First-principles data

PBEsol+SOC predicts that Rh2Ga2Ge (P-3m1) (on the lattice of Co2Ga2Ge) has a mean density of states in a window of roughly ±0.2 eV centred on E_F of 0.368 states/eV per atom.
r²SCAN+D3(BJ)-ATM predicts that In5SnSb3Te (P1) has a mean atomic volume of 35 Å3/atom.
evGW@r²SCAN predicts that Ag2Pb2S3 (C2/m) (cell parameters taken from Na2Pb2S3) has a theoretical minimum vertical band gap of 1.712 eV.
DFT-PBEsol gives ZrV2Nb3 (Imm2) a mean atomic volume of 17 Å3/atom.
DFT (LDA) predicts that B2 PtAl (Pm-3m) has a mean density of states in a window of roughly ±0.4 eV centred on E_F of 0.339 states/eV per atom.
DFT-r2SCAN gives TlInTe2 (I-4m2) a softest optical mode frequency at q = 0 (negative if unstable) of 22.05 cm^-1.
PET-OMAD-S (machine-learned potential) gives NaRb2TlF6 (R-3) ((0001) biaxial strain, ε_∥ = -2.25%, ε_⊥ = 0) a strain energy per atom of 4.922 meV per atom and a direction-averaged in-plane stress σ_ip (positive for tension) of -2.165 GPa.
DFT-r2SCAN predicts that Sc3AlN4 (Pm-3m) (4 GPa) has a mean atomic volume of 11 Å3/atom.
DFT-HSE06 gives Pb6SSe5 (C2/m) a minimum first-shell distance around Se of 3.062 Å and a maximum first-shell Se–neighbour separation r_max of 3.127 Å.
DFT-r2SCAN predicts that HfGaZn (Imma) has a density ρ of 10.68 g/cm3, a mean nearest-neighbour (NN) spacing of 2.716 Å, an a of 5.110 Å, a b of 5.228 Å, a c of 7.301 Å and an avg. NN distance at the Zn site (6 neighbors) of 2.574 Å.
PET-OMat-S (machine-learned potential) gives Ca4TeSI2 (P2/m) a mean atomic volume of 31 Å3/atom.
HISS predicts that ZnIn2Se4 (P-42m) (-1% biaxial strain in the (001) plane) has a softest optical mode frequency at q = 0 (negative if unstable) of 59.97 cm^-1.
LDA (VWN) gives NiCu2In4 (R-3m) a theoretical band-gap energy of 0.0 eV.
DFT-r2SCAN predicts that BaZn2SiSn (I4mm) has a heat of formation of -0.4 eV atom⁻¹.
DFT-r2SCAN gives Os2Se5 (C2/m) (remark: without LO-TO splitting) a top zone-centre optical mode of 389 cm^-1.
When Ti (P63/mmc) is measured, the volume is 17.66 Å³/atom (diffraction). DFT (LDA) gives Ti (P6/mmm) a mean atomic volume of 16 Å3/atom.